- Al4 Ba2 Cu1 Si3 in P4̄m2: r2SCAN atomic volume 21.3 Å^3/atom
- Co3 Ge1 Mg2 in R3̄m: r2SCAN atomic volume 13.8 Å^3/atom
- LaZrSe3 in Cmcm: r²SCAN+rVV10 atomic volume 24.9 Å^3/atom
- B8 Ge2 H2 K4 O19 in C2/c: r2SCAN atomic volume 11.7 Å^3/atom
- Cs2 F1 O3 P1 in Pnma: r2SCAN atomic volume 20.9 Å^3/atom; vs measured: volume 20.90 Å³/atom (240 K, diffraction)
- Rb3TlSb2 in Ibam: r²SCAN+rVV10 atomic volume 43.3 Å^3/atom
- Ca2LaPt3 in Cmmm: r2SCAN atomic volume 22.1 Å^3/atom
- Ba2 Bi1 Ga11 O20 in Cm: r2SCAN atomic volume 13.2 Å^3/atom
- Ge1 Ni6 Se2 in I4mm: r2SCAN atomic volume 13.1 Å^3/atom
- CeCo4B4-type DyRh₄B₄: r2SCAN atomic volume 11.6 Å^3/atom
- N1 Ni2 Rh1 Zn1 in P4/mmm: r2SCAN atomic volume 11.2 Å^3/atom
- Mn1 Rh1 Zr2 in Fm3̄m: r2SCAN atomic volume 17.9 Å^3/atom
- VNi3Pt4 in I4/mmm: r2SCAN atomic volume 13.3 Å^3/atom
- Au4 Ca1 Mg1 in C2/m: r2SCAN atomic volume 19.7 Å^3/atom
- Mo2 Na1 O8 Yb1 in I4̄: r2SCAN atomic volume 12.3 Å^3/atom
- C5 Ca2 Ni3 Sr2 in C2/m: r2SCAN atomic volume 16.7 Å^3/atom
- Cr2 Cu1 Mn1 O6 in R3: r²SCAN+U atomic volume 9.7 Å^3/atom
- Cr1 Fe2 Pt1 in P4/mmm: r2SCAN atomic volume 13.2 Å^3/atom
- Sc2MgSi2 in P4/mbm: r2SCAN atomic volume 18.6 Å^3/atom
- Nb2Cr4Si3C3 in C2/c: r2SCAN atomic volume 11.3 Å^3/atom
- Cl8 Cu2 Na1 Th1 in P1̄: r²SCAN+rVV10 atomic volume 25.6 Å^3/atom
- Ag1 F6 Sc1 Tl2 in Fm3̄m: r2SCAN atomic volume 17.1 Å^3/atom
- B1 O5 Si1 Y1 in P3₁21: r2SCAN atomic volume 10.4 Å^3/atom
- B1 Ir6 Sn2 in Fm3̄m: r2SCAN atomic volume 14.6 Å^3/atom